- VTh4S5 (R-3m, no. 166): r2SCAN meta-GGA net magnetic moment 0.21 μB per atom
- LuTlS2 (P6_3/mmc, no. 194): r2SCAN+rVV10 theoretical band gap 1.34 eV
- V3FeO9 (P6/mcc, no. 192): r2SCAN+U formation energy -2.20 eV per atom
- MoTaN2 (Pmmn, no. 59): r2SCAN meta-GGA bulk modulus 347 GPa
- LaIrSi (I41md): DFT (PBE) density 9.08 g/cm³, cohesive energy 6.31 eV/atom, states at Fermi level 0.52 per eV per atom
- Hg3Rb (P6_3/mmc, no. 194), spin-paired calculation: r2SCAN meta-GGA volume 33.1 Å³ per atom
- γ′-NiFe3N: r2SCAN meta-GGA net magnetic moment 1.77 μB per atom [expt.: saturation moment per atom = 1.43 μB (powder)]
- AlMnI5 (C2/c, no. 15): r2SCAN+U+rVV10 net magnetic moment 0.00 μB per atom
- AlCuSc (Cmcm, no. 63): r2SCAN meta-GGA formation energy -0.46 eV per atom
- FeBe (P4/mmm): r2SCAN meta-GGA largest atomic moment 2.38 μB, size of the spin polarisation at Fermi level 48 %
- GaLi (Fd-3m, no. 227): r2SCAN meta-GGA shear modulus 44 GPa, Young's modulus 103 GPa
- Ti5V2Re (I4/mmm): r2SCAN meta-GGA formation energy -0.13 eV per atom
- Fe2SiP (Pmn2_1, no. 31): r2SCAN meta-GGA formation energy -0.31 eV per atom
- BePb3O4 (P-3, no. 147): HSE06 hybrid DFT net magnetic moment 0.00 μB per atom
- CrB3 (R-3m, no. 166): DFT (PBE) density 4.70 g/cm³, cohesive energy 6.02 eV/atom, states at Fermi level 0.38 per eV per atom
- ZrLi2I6 (R-3, no. 148): HSE06+D3 theoretical least direct gap 2.54 eV, density 5.07 g/cm³, energy above competing phases -25 meV/atom
- As3PTeS4 (P-1, no. 2): r2SCAN+D4 formation energy -0.12 eV per atom
- RhZnGa2 (P42/mnm): r2SCAN meta-GGA density 7.42 g/cm³, energy above competing phases 4 meV/atom, cohesive energy 3.57 eV/atom, states at Fermi level 0.20 per eV per atom
- montroydite (HgO) (Pnma): rev-vdW-DF2 formation energy -0.39 eV per atom [expt.: formation enthalpy = -90.8 kJ/mol (red, 298.15 K)]
- TcTi2 (I4/mmm, no. 139): DFT (PBEsol) volume 15.2 Å³ per atom
- Ti2CdO5 (Cmcm, no. 63): r2SCAN meta-GGA volume 12.4 Å³ per atom
- bismuth oxide (Bi2O3) (P6_3mc, no. 186): r2SCAN meta-GGA net magnetic moment 0.00 μB per atom
- OsPS (P2_1/c, no. 14): r2SCAN+rVV10 volume 15.3 Å³ per atom
- PbPdGd (P-62m, no. 189): DFT (PBE) volume 23.7 Å³ per atom